Compound  Symmetry  System  Functional  Remark  Result  experiment
MoGeSi  C2/c  on the lattice of TiGeSi  mBEEF  -  density of states N(E) averaged over approximately EF ± 0.2 eV 0.158 states/eV per atom  -
S2SeTeZr2  P3m1  -  OFR2  -  density of states N(E) averaged over approximately EF ± 0.2 eV 0.238 states/eV per atom  -
C2MnN2SSe  Cm  -  PBEsol+SOC  not the ground state  net magnetic moment μ 0.7 μB per atom  -
NbTa4  I4/mmm  -  DFT (PBEsol)  -  volume per atom 18 Å3/atom  -
NTi  -  -  DFT-LDA  -  density of states N(E) averaged over approximately EF ± 0.2 eV 0.397 states/eV per atom; Fermi velocity averaged over the Fermi surface 7.330 10⁵ m/s; direction-averaged ωp 7.960 eV; direction-averaged resistivity scaling figure of merit (ρ0λ) 5.911 10⁻¹⁶ Ω m²  plasma energy 7 eV
AlPtSn  F-43m  -  DFT (PBEsol)  -  lowest optical phonon frequency at Γ (imaginary shown as negative) 165.6 cm-1; λ 0.414; 300 K electron mean free path 12.03 nm  -
Cu3SbS4  P-43m  on the lattice of Cu3AsS4  PET-OMAD-S (machine-learned potential)  -  lowest optical phonon frequency at Γ (imaginary shown as negative) 47.80 cm-1  -
HfTaZn2  P4/mmm  -  optB88-vdW  -  density of states N(E) averaged over approximately EF ± 0.2 eV 0.641 states/eV per atom; Fermi velocity averaged over the Fermi surface 4.281 10⁵ m/s  -
CGe3Sn2  P3m1  -1.2% biaxial strain in the (10-10) plane  r2SCAN meta-GGA  -  lattice parameter c 9.768 angstrom; mass density 5.856 g/cm3; average distance from each atom to its closest neighbor 2.280 angstrom; minimum first-shell distance around Ge 1.989 angstrom; distance from germanium to the furthest atom in its first coordination sphere 2.536 angstrom; out-of-plane strain normal to (10-10) 0.757 %  -
CaIr2Y  P4/mmm  -  PET-OMat-S (machine-learned potential)  without LO-TO splitting  maximum zone-center phonon frequency (no LO-TO splitting) 245 cm-1  -
HgPb3Se4  P-43m  -  DFT-LDA  doubtful: the cell and its end members may not have kept one structure  mixing enthalpy with respect to F-43m HgSe and F-43m PbSe 31.92 meV per atom  -
Au3FrS2  P-3m1  on the lattice of FrAg3S2  DFT (PBEsol)  -  lowest optical phonon frequency at Γ (imaginary shown as negative) 29.80 cm-1; average high-frequency dielectric constant 6.380; n∞ (orientational average) 2.526; birefringence Δn (ne − no) -0.827  -
Cd3Se4Sn  I-42m  -1% uniaxial strain along [100]  r2SCAN meta-GGA  -  lowest optical phonon frequency at Γ (imaginary shown as negative) 31.03 cm-1  -
beta-Li3Sb  -  +2.4% shear strain between [110] and [001]  SevenNet-0 (machine-learned potential)  -  total energy per atom referenced to zero strain 0.900 meV per atom; shear stress τ 0.685 GPa  -
AlMo2Ru3  Cmmm  on the lattice of Nb2Ru3Al  HSE06 hybrid DFT  -  theoretical energy gap 0.0 eV  -
Ge9Si7  P3m1  +2.4% uniaxial strain along [0001]  DFT (PBEsol)  -  volume per atom 22 Å3/atom  -
Au5La  F-43m  -  r2SCAN meta-GGA  -  density of states N(E) averaged over approximately EF ± 0.2 eV 0.515 states/eV per atom; direction-averaged ωp 3.505 eV; direction-averaged resistivity scaling figure of merit (ρ0λ) 20.46 10⁻¹⁶ Ω m²  -
CuFe2IO6  R3  -  SevenNet-0 (machine-learned potential)  -  lowest optical phonon frequency at Γ (imaginary shown as negative) 81.80 cm-1  -
LaCu2B2C  I4/mmm  on the lattice of LaIr2B2C  r2SCAN meta-GGA  -  out-of-plane (c-axis) ρλ product 11.07 10⁻¹⁶ Ω m²  -
Pt2Se6Sn  P-3m1  +1% biaxial strain in the (0001) plane  r2SCAN+D3(BJ)+SOC  -  density of states N(E) averaged over approximately EF ± 0.2 eV 0.098 states/eV per atom; total energy per atom referenced to zero strain 2.287 meV per atom; average in-plane stress (tensile positive) 1.565 GPa  -
Ta2W3Ru4  P-3m1  on the lattice of Ta2W3Mo4  HSE06 hybrid DFT  -  theoretical energy gap 0.0 eV  -
Mg2S2SeZn  Cmc2_1  -  r2SCAN meta-GGA  -  average high-frequency dielectric constant 4.441; n∞ (orientational average) 2.107  -
ZrSi2  Cmcm  -1% biaxial strain in the (001) plane  r2SCAN meta-GGA  -  volume per atom 17 Å3/atom  unstrained ZrSi2 (Cmcm): volume 16.79 Å³/atom (diffraction)
Ag2In2TiZr  P-4m2  -  HISS  -  mixing enthalpy with respect to F-43m ZrAgIn and F-43m TiAgIn 12.04 meV per atom  -